Within DFT (PBEsol), defect chalcopyrite CdGa2Se4 (space group I-4) is found to have an average volume per atom of 25.3 A^3/atom. Measurements on it find a volume of 25.28 Å³/atom (diffraction).
Within PET-OMAD-S (machine-learned potential), RbC₈ (space group Fddd, orthorhombic) (uniaxial [010] strain of -1.2%) is found to have an average volume per atom of 13.1 A^3/atom.
Within DFT (PBEsol), Ag₃Cd (space group Pnnm, orthorhombic) (under biaxial strain of +0.5% in the (100) plane) is found to have an average volume per atom of 17.4 A^3/atom.
Within GFN1-xTB (tight binding), ScGa₃O₆ (space group R3, rhombohedral) is found to have an average volume per atom of 10.1 A^3/atom.